Crystal, Space group, Theory, Result, experimental value
claudetite (As2O3), P21/c, r²SCAN+D4, G 14 GPa; E-modulus 35 GPa, "As2O3 (amorphous): shear modulus = 4.5 GPa, Young's modulus = 11.9 GPa"
Cu2GeO3, Pma2, r2SCAN meta-GGA, volume per atom 15 A^3/atom, -
(2-1-13) Sr3PbGa2Ta2O12 surface, "R-3, #148", r2SCAN meta-GGA, surface energy γ 1.3 J m⁻², -
Ti3SnO8, "Immm, #71", HSE06 hybrid DFT, volume per atom 11 A^3/atom, -
WSb2O6, "P21/c, #14", HSE06 hybrid DFT, calculated bandgap energy 2.8 eV, "WSb2O6 (P-1): band gap = 2.38 eV (nanostructure, UV-vis absorption edge of a suspension)"
V2F9, "P1, #1", "a learned potential, on a structure that the potential relaxed and DFT didn't", "MLIP-relaxed volume (no DFT relaxation) 12.24 A^3/atom; formation energy from a machine-learning potential on its own relaxed structure without DFT relaxation -2.690 eV per atom; energy relative to competing phases from a machine-learning potential, on a geometry optimized with the potential but not with DFT 39 meV per atom", -
Mg2As2O7, C2, HSE06 hybrid DFT, calculated bandgap energy 5.5 eV, -
SrCaLaIn5As6, "P3m1, #156", r²SCAN+rVV10, magnetic moment per atom 0.0 Bohr magnetons per atom, -